Computed values

Pu(TeO3)2 in P21/c was studied in DFT (r2SCAN), where its atomic volume equals 15 Å^3/atom. Experiment gives Pu(TeO3)2 (P21/c) a volume of 14.92 Å³/atom (diffraction). Within DFT (r2SCAN), RbK2O(NO2) in I4cm is found to have an atomic volume of 20 Å^3/atom. Within r2SCAN+rVV10, Rb2RaBr4 in I-42d is found to have an atomic volume of 36 Å^3/atom. Within DFT (r2SCAN), SrAu6In2Al2 in C2/m is found to have an atomic volume of 20 Å^3/atom. Within r2SCAN+rVV10, PmPdSb in F-43m is found to have an atomic volume of 25 Å^3/atom. Within DFT (r2SCAN), SrGaGe2 in P-3m1 is found to have an atomic volume of 24 Å^3/atom. Within r2SCAN+rVV10, Ca3GaSb3 in Pnma is found to have an atomic volume of 29 Å^3/atom. Within r2SCAN+rVV10, C9H14N2O2 in P21 is found to have an atomic volume of 8 Å^3/atom. ZnP3 in Pmmn was studied in DFT (r2SCAN), where its atomic volume equals 19 Å^3/atom. Within DFT (r2SCAN), La2Pt4InGa3 in P-4m2 is found to have an atomic volume of 20 Å^3/atom. Within DFT (r2SCAN), TiMn4Al3 in P4/mmm is found to have an atomic volume of 14 Å^3/atom. Within r2SCAN+U+rVV10, FeF2·2H2O in C2/m is found to have an atomic volume of 9 Å^3/atom. C17H14Cu2I2NP in P-1 was studied in r2SCAN+rVV10, where its atomic volume equals 12 Å^3/atom. Within DFT (r2SCAN), Ba2InSn in P21/m is found to have an atomic volume of 41 Å^3/atom. AgNiAuF6 in P-31c was studied in r2SCAN+U, where its atomic volume equals 14 Å^3/atom. Within r2SCAN+rVV10, KTlCuBr4 in P21/m is found to have an atomic volume of 31 Å^3/atom.